First-principles data

Crystal  Space group  Case  expt.  Theory  Calculated E$_g$ [eV]
InB3N2P2  Pmm2  -  -  LDA  0.00
3R-molybdenum disulphide  -  pressure: 2 GPa  -  PBE0@PBE  1.72
Mo$_2$CoPtSi$_2$  R$\bar{3}$m  -  -  LDA  0.00
rock-salt lead(II) telluride  -  pressure: 0.5 GPa  PbTe (rock salt, Fm-3m) at ambient pressure: band gap = 0.19 eV (4 K, earlier experiment)  LDA  0.54
Co$_3$PdB$_2$  Fmm2  +3% [001] uniaxial strain, lateral dimensions fixed  -  RPBE  0.00
wurtzite boron arsenide  -  -  BAs (zincblende, F-43m): band gap = 1.83 eV (single crystal, UV-Vis transmission)  HSE06@PBE  1.77
titanium(IV) chloride (TiCl$_4$)  P2/c  -  -  PBE+D3(BJ)  2.40
RuPd$_2$Co$_3$Si$_3$  Amm2  applied [001]–[100] shear of +1.5%  -  GGA-PBEsol  0.00
BaPbZr$_2$O$_6$  Pmm2  (001) in-plane biaxial strain of -3%  -  LDA  3.59
layered LCO  R$\bar{3}$m  +4.5% uniaxial strain parallel to [0001]  -  GW (G0W0 from PBEsol)  1.84
CrNbTe$_4$  -  2D sheet, isotropic in-plane strain of +2%  -  GGA-PBE  0.00
Cu$_2$AuSn  Fm$\bar{3}$m  lattice fixed to that of Cu$_2$NiSn  -  WC  0.00